Calculated properties

We ran HSE06 on tetragonal Cs2(NO3)(N3) [P-42_1m] and found that its theoretical minimum vertical gap between the valence and conduction bands is 3.86 eV and its theoretical electronic band gap Eg with SOC included is 3.74 eV.
We ran HSE06 on trigonal YAlN2 [P3_121] and found that its theoretical minimum vertical gap between the valence and conduction bands is 4.70 eV, its theoretical electronic band gap Eg with SOC included is 4.46 eV, its D_calc is 4.58 g/cm^3 and its energy relative to competing phases is 145 meV atom⁻¹.
We ran HSE06 on trigonal La3ScAl2O9 [P-3c1] and found that its theoretical minimum vertical gap between the valence and conduction bands is 5.82 eV and its theoretical electronic band gap Eg with SOC included is 5.79 eV.
When orthorhombic Cd2InAsS2 [Cmc2_1] is calculated with HSE06, the theoretical minimum vertical gap between the valence and conduction bands is 1.51 eV, the theoretical electronic band gap Eg with SOC included is 1.45 eV, the D_calc is 4.99 g/cm^3 and the energy relative to competing phases is 35 meV atom⁻¹.
When chalcopyrite BeGeAs2 is calculated with r²SCAN+rVV10, the theoretical minimum vertical gap between the valence and conduction bands is 1.32 eV.
When tetragonal BaZn2Ga2N4 [P4_2/m] is calculated with HSE06, the theoretical minimum vertical gap between the valence and conduction bands is 2.12 eV.
As measured, CaMg2N2 (P-3m1) has a band gap of 3.2 eV (trigonal P-3m1, powder, 300 K, diffuse reflectance). We ran HSE06 on trigonal calcium magnesium nitride (CaMg2N2) [P-3m1] and found that its theoretical minimum vertical gap between the valence and conduction bands is 3.25 eV.
When rhombohedral NaLiYScSeS3 [R3m] is calculated with HSE06, the theoretical minimum vertical gap between the valence and conduction bands is 3.26 eV.
When rhombohedral Sr4Ga8Ge15 [R3] is calculated with HSE06, the theoretical minimum vertical gap between the valence and conduction bands is 0.76 eV.
We ran HSE06 on ZnGa2GeP4 [I-42m] and found that its theoretical minimum vertical gap between the valence and conduction bands is 2.17 eV, its theoretical electronic band gap Eg with SOC included is 2.07 eV, its D_calc is 4.11 g/cm^3 and its energy relative to competing phases is 2 meV atom⁻¹.
In experiments on CuSCN (phase not stated), the density is 2.85 g/cm³ (described as amorphous powder). In experiments on CuSCN (rhombohedral beta-CuSCN, R3m), the smallest direct gap is 3.84 eV (film, UV-vis absorption). We ran HSE06 on hexagonal copper thiocyanate (CuSCN) [P6_3mc] and found that its theoretical minimum vertical gap between the valence and conduction bands is 3.53 eV, its D_calc is 2.81 g/cm^3 and its energy relative to competing phases is 257 meV atom⁻¹.
We ran HSE06 on hexagonal BaLa4Si3O13 [P-6] and found that its theoretical minimum vertical gap between the valence and conduction bands is 6.26 eV.
We ran HSE06 on orthorhombic magnesium silicon nitride (MgSiN2) [Pna2_1] and found that its theoretical minimum vertical gap between the valence and conduction bands is 5.61 eV.
When rhombohedral Pb3Sb4O9 [R3] is calculated with HSE06, the theoretical minimum vertical gap between the valence and conduction bands is 3.57 eV, the theoretical electronic band gap Eg with SOC included is 3.28 eV, the D_calc is 5.91 g/cm^3 and the energy relative to competing phases is 82 meV atom⁻¹.
When cubic distrontium germanide (Sr2Ge) [Fm-3m] is calculated with HSE06, the theoretical minimum vertical gap between the valence and conduction bands is 0.76 eV.
We ran HSE06 on hexagonal ordered CeTa1.5Nb1.5Se3S3 [P-62m] and found that its theoretical minimum vertical gap between the valence and conduction bands is 0.64 eV.